Simulation summary

CdZn₃O₄ (Amm2) by SevenNet-l3i5 (machine-learned potential) (remark: without LO-TO splitting) → highest zone-center phonon frequency 542 cm⁻¹
L10 NiPt by DFT-PBE → density of states within about 0.2 eV of the Fermi level 1.442 states/eV per atom, spin polarisation near the Fermi level -58.07 %, largest spin moment on one atom 0.791 μB [measured: Ni0.5Pt0.5 (alloy, Fm-3m): ordered moment 0.28 μB (for Ni, magnetic diffuse neutron scattering)]